Calculated properties

Calculations on magnesium silicon nitride (MgSiN2) [Cm] with SevenNet-l3i5+D3(BJ) (machine-learned potential) yield an average volume per atom of 11 Å³/atom.

With PET-MAD-S 1.6 (machine-learned potential), we obtain for francium platinum fluoride (FrPtF6) [R-3m] (remark: doubtful: it relaxed to a cell whose proportions differ from the given one's by over 8%) an average volume per atom of 18 Å³/atom.

Calculations on alpha-cristobalite silicon dioxide (uniaxial strain ε = +2% along [001]) with PET-OMat-S (machine-learned potential) yield an average volume per atom of 16 Å³/atom. Measurements on unstrained SiO2 (P41212) find a volume of 14.27 Å³/atom (296 K, diffraction).

With SevenNet-l3i5 (machine-learned potential), we obtain for LaSbAs [P-6m2] an average volume per atom of 28 Å³/atom.

Calculations on ordered GaSe0.75S0.25 [P63mc] (biaxial ε∥ = -2.4%, (0001) plane) with rVV10 yield an average volume per atom of 24 Å³/atom.

With DFT-r2SCAN, we obtain for the Ta-V-Mo compound TaVMo2 [C2/m] an average volume per atom of 16 Å³/atom.

Calculations on Mg4Te3O [P-43m] with rVV10 yield an average volume per atom of 27 Å³/atom.

With DFT-r2SCAN, we obtain for hafnium zirconium nitride (Hf2ZrN) [Immm] an average volume per atom of 18 Å³/atom.

Calculations on lithium rhenium oxide (Li3ReO4) [I-42m] with SCAN yield an average volume per atom of 11 Å³/atom.

Calculations on the Mn-Sn compound Mn2Sn [I4/mmm] with DFT-PBEsol yield an average volume per atom of 14 Å³/atom. As measured, Mn2Sn (P63/mmc) has a volume of 15.48 Å³/atom (diffraction).

Calculations on HfTi2VN4 [P3m1] with revTPSS yield an average volume per atom of 10 Å³/atom.

With MACE-MPA-0 (machine-learned potential), we obtain for ZrV4W [F-43m] an average volume per atom of 15 Å³/atom.

With AM05, we obtain for ordered Ga0.25Al0.75P0.25As0.75 [Pmm2] an average volume per atom of 22 Å³/atom.

Calculations on strontium platinum copper arsenide (Sr2PtCuAs2) [P-6m2] with SCAN yield an average volume per atom of 23 Å³/atom.

Calculations on zinc zirconate (ZnZrO3) [Pnma] with OFR2 yield an average volume per atom of 11 Å³/atom.

With DFT-HSE06, we obtain for wolframite-type ScNbO4 [P2/c] an average volume per atom of 12 Å³/atom.

Calculations on barium rhodium silicide (BaRhSi3) [I4mm] with mBEEF yield an average volume per atom of 19 Å³/atom.

With DFT-r2SCAN, we obtain for Ba2Zn2SiAl [P-6m2] an average volume per atom of 28 Å³/atom.

Calculations on ordered Nb0.5Ta1.5Ru [Amm2] with DFT-PBEsol yield an average volume per atom of 16 Å³/atom.

Calculations on TiFeMo [Imma] with PET-OMat-S (machine-learned potential) yield an average volume per atom of 15 Å³/atom.

With DFT-r2SCAN, we obtain for ordered Ba0.75Ca0.25O [Pm-3m] an average volume per atom of 20 Å³/atom.

With GFN1-xTB (tight binding), we obtain for Ge5C [P-3m1] an average volume per atom of 21 Å³/atom.

Calculations on NiAs-type palladium monotelluride (uniaxial strain ε = -1.2% along [1-100]) with DFT (LDA) yield an average volume per atom of 20 Å³/atom. Measurements on unstrained PdTe (P63/mmc) find a volume of 21.17 Å³/atom (diffraction).

Calculations on CsNaH4N2 [Pm] with PET-OMAD-S (machine-learned potential) yield an average volume per atom of 16 Å³/atom.

With PET-OMat-S (machine-learned potential), we obtain for the Co-Al compound Co7Al [Fm-3m] an average volume per atom of 11 Å³/atom.

Calculations on niobium ruthenium nitride (Nb3RuN4) [P-3m1] with DFT-HSE06 yield an average volume per atom of 10 Å³/atom.

With DFT-HSE06, we obtain for CsMg4PAs2 [P4/mmm] (biaxial ε∥ = -1%, (100) plane) an average volume per atom of 26 Å³/atom.

Calculations on the Mg-Zn compound MgZn5 [P-6m2] with DFT-PBEsol yield an average volume per atom of 15 Å³/atom.

With DFT-HSE06, we obtain for In2AlBAs4 [Amm2] an average volume per atom of 23 Å³/atom.

With DFT-PBEsol, we obtain for BaPb2F6 [Immm] an average volume per atom of 18 Å³/atom.

With PBEsol+D3(BJ), we obtain for GaAl2P2As [P3m1] (uniaxial strain ε = -1% along [11-20]) an average volume per atom of 21 Å³/atom.

With rev-vdW-DF2, we obtain for KNaYScSe4 [P2/m] an average volume per atom of 26 Å³/atom.